At the PET-OMat-S (machine-learned potential) level, InCu2Sn4 in R-3m shows a B_0 of 53 GPa. At the PET-OMat-S (machine-learned potential) level, Lu8AsP3Sb4 in I4/mmm shows a min. optical phonon freq. at Γ (imag. as negative) of 36.21 cm-1. At the LDA level, Co4GeSi in P4/mmm shows a calculated electronic band gap of 0.00 eV. At the PBEsol level, Na2YAsO4 in P2/m shows a volume of 12.9 Å³/atom. At the PBEsol level, CaV2O4 in Fd-3m shows a net magnetization of 0.57 μB/atom. According to MS1, CrCo2PdN in P4/mmm has a spectral reflectance at 589 nm of 47.73 %, an index of refraction at 589 nm of 3.360, an extinction coefficient κ (λ = 589 nm) of 2.589, an index of refraction at 193 nm of 1.329 and an extinction coefficient κ (λ = 193 nm) of 1.815. At the r2SCAN+rVV10+SOC level, RuCoNi2Si8 in R-3m (P = 3 GPa) shows an average DOS within approximately ±0.4 eV of the Fermi level of 0.240 states/eV per atom. At the MACE-MPA-0 (machine-learned potential) level, Fe2CoCuB4 in Imm2 (-2.4% uniaxial strain along [100]) shows a strain energy E_s of 3.037 meV atom⁻¹ and a uniaxial stress (+ tensile, − compressive) of -5.182 GPa. According to LDA, CsGeTaS5 in P-1 has a calculated electronic band gap of 0.99 eV. As measured, CsGeTaS5 (triclinic) has a band gap of 1.99 eV. At the r2SCAN level, HgZn3SSe3 in Cm shows an average electron effective mass of 0.10 m_0. At the WC level, rock-salt InN in Fm-3m (remark: without LO-TO splitting) shows a highest-frequency Γ mode without LO–TO splitting of 282 cm-1. Experimentally, InN (F-43m) has a highest zone-centre phonon of 457 cm⁻¹ (film, Raman scattering). At the AM05 level, Zn4Sb2S in I4/mmm shows an average DOS within approximately ±0.2 eV of the Fermi level of 0.388 states/eV per atom. According to HSE06, RbKSc2As2O in I4mm (remark: doubtful: it includes the strain energy of another functional's geometry) has a formation energy per atom of -1.65 eV atom⁻¹. At the PBEsol level, In6S7 (hexaindium heptasulfide) in P2_1/m (biaxially strained by -1.5% in the (001) plane) (remark: doubtful: the gap is so narrow that the bands may be inverted) shows a hole effective mass (harmonic mean over directions) of 0.415 m_0. According to PBEsol, PuPt in Pm-3m has an average DOS within approximately ±0.2 eV of the Fermi level of 3.716 states/eV per atom, an average Fermi velocity of 1.421 10⁵ m/s, a spin polarization P close to the Fermi level of 88.60 %, a maximum local spin moment of 4.898 Bohr magnetons and a structural energy difference relative to the Cmcm form of 48.56 meV atom⁻¹. According to PET-MAD-S 1.6 (machine-learned potential), Pb2CdSnS4 in R3m has a min. optical phonon freq. at Γ (imag. as negative) of 33.52 cm-1.